Simulation summary

r2SCAN+D3(BJ) predicts that rhombohedral As2S2Se [R-3m, No. 166] (remark: doubtful) has an electron effective mass m* of 0.19 m_0.
HSE06+BSE predicts that Ba2GaTaO6 [Fm-3m] (on the lattice of Ba2InTaO6) has a RI at 589 nm (incl. excitons) of 2.264.
DFT (r2SCAN) predicts that cubic intermetallic PdAl2 [Fm-3m, No. 225] has a lattice constant a of 5.903 Å, a crystal density of 5.180 g/cm3 and a mean nearest-neighbour (NN) spacing of 2.556 Å.
GFN1-xTB (tight binding) predicts that β-SiC (under +2.25% shear between [110] and [001]) has a computed E_g (direct) of 3.741 eV. Experiment gives unstrained SiC (cubic, F-43m) a smallest direct gap of 6.0 eV (300 K).
LDA+SOC predicts that tetragonal NiCo2GeSi2 [P4mm, No. 99] (fixed RuCo2GeSi2 cell) has a DOS within ~0.2 eV of E_F of 0.718 states/eV per atom, a maximum local spin moment of 0.137 μB and a magnitude of the largest atomic orbital magnetic moment of 0.007 μB.
DFT (r2SCAN) predicts that rhombohedral magnesium nitride (Mg3N2) [R-3c, No. 167] has a lowest optical-branch frequency at the BZ center (negative for an imaginary mode) of 231.1 cm⁻¹, an average κ_L at 300 K of 16.82 W m-1 K-1, a lattice thermal conductivity κ_⊥ (normal to c) at 300 K of 16.34 W m-1 K-1, a phonon thermal conductivity along the c-axis at 300 K of 17.77 W m-1 K-1 and an isotropic average of the lattice thermal conductivity tensor at 300 K in the absence of isotopic disorder of 17.63 W m-1 K-1.
r2SCAN+D3(BJ) predicts that orthorhombic P4Se3 [Pnma, No. 62] (fixed As4Se3 cell) has a mean nearest-neighbour (NN) spacing of 2.242 Å and an average distance from the P site to its 3 nearest neighbors of 2.243 Å.
DFT (r2SCAN) gives monoclinic PNO [Cc, No. 9] (remark: without LO-TO splitting) a highest Γ-point phonon frequency of 1310 cm⁻¹.
hybrid DFT (HSE06) gives tetragonal titanium telluride (TiTe) [I41md, No. 109] a cell volume per atom of 20.6 Å³ per atom. In the lab, TiTe (P63/mmc) shows a volume of 20.34 Å³/atom (diffraction).
hybrid DFT (HSE06) predicts that orthorhombic intermetallic HfRhPt [Imm2, No. 44] (fixed TaRhPt cell) (remark: doubtful: it relaxed to a cell whose proportions differ from the given one's by over 8%) has a computed bandgap energy of 0.00 eV.
hybrid DFT (HSE06) gives Fe2CoPt2Ni [P4mm] (remark: doubtful: the cell isn't fully relaxed) a DOS within ~0.2 eV of E_F of 0.353 states/eV per atom, a spin polarisation near the Fermi level of -41.83 % and a maximum local spin moment of 3.511 μB.
DFT (r2SCAN) predicts that Nb3Co4Cu [I4/mmm] (on the lattice of Nb3Ru4Cu) has a mean nearest-neighbour (NN) spacing of 2.633 Å and an average distance from the Co site to its 14 nearest neighbors of 2.872 Å.
DFT (PBEsol) gives rhombohedral magnesium cadmium mercury sulfide (MgCdHg3S5) [R3m, No. 160] a stiffness matrix element C33 of 90.35 GPa, a stiffness matrix element C44 of 14.14 GPa, a Voigt-Reuss-Hill Poisson ratio ν_VRH of 0.374, a longitudinal wave velocity of the polycrystalline aggregate of 3.670 km/s, a transverse acoustic velocity v_T in polycrystalline form of 1.647 km/s and a θ_D^el of 190.0 K.
r2SCAN-L gives cubic intermetallic InBi [F-43m, No. 216] a DOS within ~0.4 eV of E_F of 0.114 states/eV per atom.
hybrid DFT (HSE06) predicts that hexagonal vanadium selenide (VSe) [P63/mmc, No. 194] (-1.6% (0001) biaxial strain) (remark: not the ground state; doubtful) has a computed bandgap energy of 1.35 eV.
GW (G0W0@r2SCAN) gives triclinic Ba2Te2SeS [P1, No. 1] (+1.2% (001) biaxial strain) a computed E_g (direct) of 2.148 eV.
r2SCAN+rVV10 gives trigonal TaNb2S2Se4 [P3m1, No. 156] (fixed TaPt2S2Se4 cell) a DOS within ~0.2 eV of E_F of 0.755 states/eV per atom.
hybrid DFT (HSE06) predicts that tetragonal strontium magnesium antimonide (SrMgSb) [I4/mmm, No. 139] (fixed CaMgSb cell) has a lowest optical-branch frequency at the BZ center (negative for an imaginary mode) of 70.84 cm⁻¹.
AM05 gives monoclinic In3GaAsN2Sb [Cm, No. 8] (remark: doubtful: it includes the strain energy of another functional's geometry) an E_mix (ref. In3GaAs3Sb and In3GaN3Sb, both Cm) of -8.266 meV/atom.
hybrid DFT (HSE06) predicts that orthorhombic magnesium cadmium sulfide (MgCd2S3) [Immm, No. 71] has a crystal density of 4.911 g/cm3, a mean nearest-neighbour (NN) spacing of 2.660 Å, a lattice constant a of 3.800 Å, a b of 5.379 Å, a cell parameter along the c axis of 11.42 Å and an average distance from the Cd site to its 6 nearest neighbors of 2.711 Å.
PET-MAD-S 1.6 (machine-learned potential) gives tetragonal lithium tantalum nitride (LiTaN2) [I-42d, No. 122] a cell volume per atom of 13.1 Å³ per atom.
LAK predicts that tetragonal YRu2GeP [I4mm, No. 107] has a DOS within ~0.2 eV of E_F of 0.323 states/eV per atom.
DFT (LDA) gives orthorhombic intermetallic CuNi3Al4 [Cmmm, No. 65] an enthalpy of formation of -0.60 eV/atom.
PET-MAD-S 1.6 (machine-learned potential) gives In2Ga3P2As3 [Imm2] (+1% biaxial strain in the (001) plane) (remark: without LO-TO splitting) a highest Γ-point phonon frequency of 341 cm⁻¹.
hybrid DFT (HSE06) predicts that monoclinic nickel vanadium telluride (NiV2Te4) [C2/m, No. 12] has a computed bandgap energy of 0.00 eV.
hybrid DFT (HSE06) gives hexagonal intermetallic BaAg2 [P6/mmm, No. 191] a cell volume per atom of 30.8 Å³ per atom. In experiments on BaAg2 (Imma), the volume is 27.99 Å³/atom (293 K, diffraction).
PBEsol+DMFT predicts that trigonal HfMoS3Te [P3m1, No. 156] (at a pressure of 2 GPa) has a maximum dynamically screened moment of a d shell in the paramagnetic state of 0.032 μB, a maximum short-time (τ = 0) d-shell moment of 1.744 μB and a quasiparticle mass renormalisation of 1.021.
DFT (r2SCAN) predicts that SrC2-I (+2.4% (110) biaxial strain) has a cell volume per atom of 19.9 Å³ per atom. As measured, unstrained SrC2 (I4/mmm) has a volume of 19.09 Å³/atom (diffraction).
r2SCAN+D3(BJ) gives trigonal AlPSnS [P3m1, No. 156] a reciprocal of the direction-averaged inverse hole effective mass of 0.429 m_0.
rSCAN predicts that orthorhombic Cs2P2SO5 [Imm2, No. 44] has a computed E_g (direct) of 4.709 eV.
PET-OMAD-S+D3(BJ) (machine-learned potential) gives monoclinic scandium indium gallium nitride (Sc2InGaN4) [P2/m, No. 10] (+1.6% (001) biaxial strain) a strain energy per atom of 7.595 meV/atom and a mean in-plane stress (negative in compression) of 6.827 GPa.
SCAN0 predicts that trigonal indium gallium aluminum arsenide (InGaAlAs3) [P3m1, No. 156] (-3% [0001] uniaxial strain) has a computed bandgap energy of 1.78 eV.